When Ta4Cr3Pt5 (Amm2) is calculated with PBE, the cell volume per atom is 15.7 Å^3/atom.
We ran PET-OMat-S (machine-learned potential) on C3N8Si3 (Pm) and found that its cell volume per atom is 8.4 Å^3/atom.
When Co4Rh (R-3m) ([0001] axis strained uniaxially by +1%) is calculated with PBEsol, the cell volume per atom is 11.3 Å^3/atom.
We ran PBE on Bi2Pd3S2 (C2/m) and found that its cell volume per atom is 21.8 Å^3/atom.
We ran MACE-MPA-0 (machine-learned potential) on ordered Pd2Ge0.5Si0.5 (P-6) and found that its cell volume per atom is 14.9 Å^3/atom.
When O6PbSrTi2 (P4mm) (P4mm configuration, 67% heteroatomic pairs) is calculated with PBEsol, the cell volume per atom is 12.1 Å^3/atom.
When Co4Fe7Ni3 (P4/mmm) (4 GPa) is calculated with PBEsol, the cell volume per atom is 10.8 Å^3/atom.
When ordered Ge0.5Si0.5O2 (P21) is calculated with PET-OMat-S (machine-learned potential), the cell volume per atom is 15.5 Å^3/atom.
When NiPt7Si8 (Pm) is calculated with PET-OMat-S (machine-learned potential), the cell volume per atom is 14.9 Å^3/atom.
We ran PBE+D3(BJ) on PtS4Sn (P2/m) (+0.5% (100) biaxial strain) and found that its cell volume per atom is 20.1 Å^3/atom.
We ran PBE on AgB2LiSi2 (P-3m1) and found that its cell volume per atom is 13.6 Å^3/atom.
We ran optB88-vdW on O2Si (Pccn) (+1% (100) biaxial strain) and found that its cell volume per atom is 13.9 Å^3/atom. When unstrained O2Si (P3221) is measured, the volume is 12.55 Å³/atom (diffraction).
We ran MACE-MPA-0 (machine-learned potential) on Zr4Al2CO (P-3m1) and found that its cell volume per atom is 16.8 Å^3/atom.
We ran BLYP on RuPdGeSi (P21) (remark: doubtful: this method may have relaxed the cell to another structure than the given one) and found that its cell volume per atom is 16.5 Å^3/atom.
We ran SevenNet-0 (machine-learned potential) on cooperite (PtS) (+2% (001) biaxial strain) and found that its cell volume per atom is 19.6 Å^3/atom. In the lab, unstrained PtS (P42/mmc) shows a volume of 18.36 Å³/atom (diffraction).
When AlAsNi2 (Pmn21) (+1.6% (001) biaxial strain) is calculated with PET-OMAD-S (machine-learned potential), the cell volume per atom is 13.1 Å^3/atom.
When O3PbZr (P4mm) (-0.75% (001) biaxial strain) is calculated with MACE-MPA-0 (machine-learned potential), the cell volume per atom is 15.1 Å^3/atom. Experimentally, unstrained O3PbZr (Pbam) has a volume of 14.27 Å³/atom (100 K, diffraction).
We ran PBE+D3(BJ) on Bi2Cu2MgO8Sr2 (I4/mmm) (1.5 GPa) and found that its cell volume per atom is 13.6 Å^3/atom.
We ran PBEsol on rutile F2Ni (P42/mnm) and found that its cell volume per atom is 10.9 Å^3/atom. Experimentally, it has a volume of 11.11 Å³/atom (diffraction).
When stannite Cu2CdSnSe4 (I-42m) (+1% biaxial strain in the (001) plane) is calculated with PET-MAD-S 1.6 (machine-learned potential), the cell volume per atom is 24.8 Å^3/atom. Experiment gives unstrained Cu2CdSnSe4 (I-42m) a volume of 24.26 Å³/atom (diffraction).
When AgGaSeTe (I212121) is calculated with LDA, the cell volume per atom is 26.1 Å^3/atom.
We ran AM05 on ordered Sn0.25Si0.75 (R3m) and found that its cell volume per atom is 23.7 Å^3/atom.
When NiSi2 (Fm-3m) (16 GPa) is calculated with rSCAN, the cell volume per atom is 12.0 Å^3/atom. In experiments on NiSi2 (Fm-3m) at ambient pressure, the volume is 13.17 Å³/atom (diffraction).
We ran PET-MAD-S 1.6 (machine-learned potential) on ordered Ge0.75Si0.25 (P3m1) ([0001] axis strained uniaxially by -1.5%) and found that its cell volume per atom is 21.9 Å^3/atom.
We ran rSCAN on hexagonal B2Hf and found that its cell volume per atom is 9.9 Å^3/atom. As measured, it has a volume of 9.90 Å³/atom (diffraction).
When Cu2AuBi (F-43m) is calculated with r2SCAN, the cell volume per atom is 17.9 Å^3/atom.
When LaPd5 (P6/mmm) is calculated with MACE-MPA-0 (machine-learned potential), the cell volume per atom is 19.1 Å^3/atom. Measurements on it find a volume of 17.97 Å³/atom (diffraction).
We ran MACE-MPA-0 (machine-learned potential) on Al2O6ScY (R32) (4.5 GPa) and found that its cell volume per atom is 9.8 Å^3/atom.
When MnP-type AsV (Pnma) (+3% (010) biaxial strain) is calculated with PBE, the cell volume per atom is 15.8 Å^3/atom.
We ran SevenNet-0 (machine-learned potential) on V2TaNbSe8 (C2/m) and found that its cell volume per atom is 21.0 Å^3/atom.
We ran PBE on CNTi2 (R-3m) (-1% (0001) biaxial strain) and found that its cell volume per atom is 9.8 Å^3/atom.
We ran PET-MAD-S 1.6 (machine-learned potential) on NbScSe8Sr4 (C2/m) and found that its cell volume per atom is 28.9 Å^3/atom.